First-principles data

According to r2SCAN, monoclinic InAlO3 (Cm, No. 8) has a lattice parameter a of 12.02 angstrom, a lattice constant b of 3.092 angstrom, a unit-cell parameter c of 6.404 angstrom, a theoretical density of 5.538 g/cm^3, a mean distance to the closest neighbouring atom of 1.898 angstrom and a β (conventional cell) of 106.9 °.
According to PBEsol, cubic MnN2O6 (Pa-3, No. 205) (uniaxially strained by -2% along [111]) has a lattice parameter a of 7.623 angstrom, a theoretical density of 2.685 g/cm^3, a mean distance to the closest neighbouring atom of 1.360 angstrom, a minimum distance from N to its nearest neighbors of 1.259 angstrom, a longest N bond length in the first coordination shell of 1.260 angstrom and a strain averaged over the two transverse directions of 0.576 %. In the lab, unstrained MnN2O6 (orthorhombic) shows a density of 2.2 g/cm³ (298 K). In the lab, unstrained MnN2O6 (Pa-3) shows a = 7.527 Å (diffraction).
At the LDA level, Mg3Cd4HgSe8 (Pm) (-2% biaxial strain in the (010) plane) shows a lattice parameter a of 7.139 angstrom, a lattice constant b of 4.330 angstrom, a unit-cell parameter c of 13.47 angstrom, a theoretical density of 5.404 g/cm^3, a mean distance to the closest neighbouring atom of 2.550 angstrom and a minimum distance from Se to its nearest neighbors of 2.524 angstrom.
At the PBE+U level, orthorhombic Gd2Ru3Tl9 (Cmcm, No. 63) shows a lattice parameter a of 14.67 angstrom, a lattice constant b of 8.478 angstrom and a unit-cell parameter c of 10.63 angstrom.
At the PBEsol level, proustite silver thioarsenite (uniaxially strained by +1.5% along [0001]) shows a lattice parameter a of 10.57 angstrom, a unit-cell parameter c of 8.914 angstrom, a theoretical density of 5.712 g/cm^3, a mean distance to the closest neighbouring atom of 2.348 angstrom, a minimum distance from As to its nearest neighbors of 2.300 angstrom and a longest As bond length in the first coordination shell of 2.300 angstrom. In the lab, unstrained Ag3AsS3 (R3c) shows a = 10.767, c = 8.713 Å (35 K, diffraction). In the lab, unstrained Ag3AsS3 (proustite, R3c) shows a density of 5.55 g/cm³.
At the r2SCAN level, rhombohedral Ga6AlP2As5 (R3m, No. 160) (uniaxially strained by -1% along [0001]) shows a lattice parameter a of 3.972 angstrom, a unit-cell parameter c of 67.28 angstrom, a theoretical density of 4.778 g/cm^3, a mean distance to the closest neighbouring atom of 2.407 angstrom, a minimum distance from As to its nearest neighbors of 2.432 angstrom and a longest As bond length in the first coordination shell of 2.439 angstrom.
At the PBEsol level, hexagonal InSn (P6_3/mmc, No. 194) (under biaxial strain of +0.5% in the (11-20) plane) shows a lattice parameter a of 4.406 angstrom, a unit-cell parameter c of 6.756 angstrom, a theoretical density of 6.873 g/cm^3, a mean distance to the closest neighbouring atom of 3.046 angstrom, a minimum distance from Sn to its nearest neighbors of 3.046 angstrom and a longest Sn bond length in the first coordination shell of 3.047 angstrom.
At the PBE level, orthorhombic HfTaNbTiO8 (Cmm2, No. 35) shows a lattice parameter a of 6.802 angstrom, a lattice constant b of 6.809 angstrom, a unit-cell parameter c of 6.214 angstrom, a theoretical density of 7.250 g/cm^3 and a mean distance to the closest neighbouring atom of 2.029 angstrom.
According to PBEsol, monoclinic ScInSi2O7 (C2, No. 5) has a lattice parameter a of 6.570 angstrom, a lattice constant b of 8.582 angstrom, a unit-cell parameter c of 4.717 angstrom, a theoretical density of 4.197 g/cm^3, a mean distance to the closest neighbouring atom of 1.720 angstrom and a β (conventional cell) of 102.7 °.
At the r2SCAN level, trigonal TiMo2SiC4 (P3m1, No. 156) (ordered P3m1 structure with 20% unlike-atom pairs) shows a lattice parameter a of 3.316 angstrom, a unit-cell parameter c of 10.32 angstrom, a theoretical density of 5.336 g/cm^3 and a mean distance to the closest neighbouring atom of 1.978 angstrom.
At the PBE level, trigonal tungsten dioxide (P3_221, No. 154) (at 9 gigapascals) shows a lattice parameter a of 4.755 angstrom, a unit-cell parameter c of 5.262 angstrom, a theoretical density of 10.43 g/cm^3, a mean distance to the closest neighbouring atom of 1.887 angstrom and a mean distance between the tungsten site and the 4 closest atoms of 1.927 angstrom. When WO2 (monoclinic, P21/c) at ambient pressure is measured, the density is 10.82 g/cm³ (X-ray density).
According to r2SCAN, Sc2YGaAs4 (Pmmm) (at 5 GPa) has a lattice parameter a of 3.832 angstrom, a lattice constant b of 5.529 angstrom, a unit-cell parameter c of 7.675 angstrom, a theoretical density of 5.599 g/cm^3, a mean distance to the closest neighbouring atom of 2.671 angstrom and a mean distance between the gallium site and the 6 closest atoms of 2.653 angstrom.
According to PBE, orthorhombic TlInAsBr (Fmmm, No. 69) (under biaxial strain of +1.5% in the (001) plane) has a lattice parameter a of 7.362 angstrom, a lattice constant b of 11.40 angstrom, a unit-cell parameter c of 12.13 angstrom, a theoretical density of 6.187 g/cm^3, a mean distance to the closest neighbouring atom of 2.925 angstrom and a minimum distance from In to its nearest neighbors of 2.676 angstrom.
According to PBE, trigonal CrTiNbN3 (P3m1, No. 156) (remark: doubtful) has a lattice parameter a of 3.001 angstrom, a unit-cell parameter c of 14.72 angstrom, a theoretical density of 6.793 g/cm^3 and a mean distance to the closest neighbouring atom of 2.102 angstrom.
At the PBEsol level, monoclinic VNbSe4 (P2_1/c, No. 14) (alternating spin-up and spin-down (001) planes) shows a lattice parameter a of 6.493 angstrom, a lattice constant b of 6.380 angstrom, a unit-cell parameter c of 6.497 angstrom, a theoretical density of 6.416 g/cm^3 and a mean distance to the closest neighbouring atom of 2.475 angstrom.
At the PBE+D3(BJ) level, hexagonal TlGaSeTe (P-6m2, No. 187) (under biaxial strain of -3% in the (0001) plane) shows a lattice parameter a of 4.002 angstrom, a unit-cell parameter c of 16.77 angstrom, a theoretical density of 6.865 g/cm^3, a mean distance to the closest neighbouring atom of 2.627 angstrom, a minimum distance from Tl to its nearest neighbors of 2.703 angstrom and a longest Tl bond length in the first coordination shell of 2.841 angstrom.
According to r2SCAN, monoclinic Au2PdInSn4 (P2/m, No. 10) has a lattice parameter a of 5.589 angstrom, a lattice constant b of 4.369 angstrom, a unit-cell parameter c of 7.780 angstrom, a theoretical density of 9.536 g/cm^3, a mean distance to the closest neighbouring atom of 2.758 angstrom and a β (conventional cell) of 92.47 °.
At the PBE level, orthorhombic zinc silicon nitride shows a lattice parameter a of 5.283 angstrom, a lattice constant b of 6.310 angstrom, a unit-cell parameter c of 5.072 angstrom, a theoretical density of 4.772 g/cm^3, a mean distance to the closest neighbouring atom of 1.828 angstrom and a minimum distance from Si to its nearest neighbors of 1.748 angstrom. In experiments on it, a = 5.246, b = 6.28, c = 5.022 Å (powder XRD, on the paper's own axes).
According to PBEsol, MgZn2O3 (P3m1) (-2% uniaxial strain along [1-100]) has a lattice parameter a of 3.215 angstrom, a unit-cell parameter c of 15.59 angstrom, a theoretical density of 4.765 g/cm^3, a mean distance to the closest neighbouring atom of 1.968 angstrom, a minimum distance from Mg to its nearest neighbors of 1.956 angstrom and a longest Mg bond length in the first coordination shell of 1.983 angstrom.
According to PBE+U, triclinic V4Mn2Fe3O18 (P-1, No. 2) has a lattice parameter a of 4.862 angstrom, a lattice constant b of 7.324 angstrom and a unit-cell parameter c of 9.227 angstrom.
At the PBE level, SnSiO4 (C2) (-2% uniaxial strain along [001]) shows a lattice parameter a of 5.296 angstrom, a lattice constant b of 9.477 angstrom, a unit-cell parameter c of 8.817 angstrom, a theoretical density of 3.164 g/cm^3, a mean distance to the closest neighbouring atom of 1.707 angstrom and a minimum distance from Si to its nearest neighbors of 1.622 angstrom.
According to PBE+D3(BJ), TiVCl6 (P-31m) (-0.8% uniaxial strain along [0001]) has a lattice parameter a of 6.145 angstrom, a unit-cell parameter c of 5.705 angstrom, a theoretical density of 2.772 g/cm^3, a mean distance to the closest neighbouring atom of 2.376 angstrom, a minimum distance from Ti to its nearest neighbors of 2.374 angstrom and a longest Ti bond length in the first coordination shell of 2.374 angstrom.
According to PBEsol, a 2D form of tungsten ditelluride has a lattice parameter a of 3.496 angstrom, a mean distance to the closest neighbouring atom of 2.713 angstrom and an out-of-plane distance between the outermost atoms of 3.626 angstrom.
At the PBE level, tetragonal SRO (I4/mcm, No. 140) (under biaxial strain of -1.6% in the (001) plane) shows a lattice parameter a of 5.473 angstrom, a unit-cell parameter c of 8.145 angstrom, a theoretical density of 6.444 g/cm^3, a mean distance to the closest neighbouring atom of 2.103 angstrom, a minimum distance from O to its nearest neighbors of 1.975 angstrom and a longest O bond length in the first coordination shell of 2.036 angstrom. When unstrained SrRuO3 (orthorhombic, Pnma) is measured, the density is 6.484 g/cm³.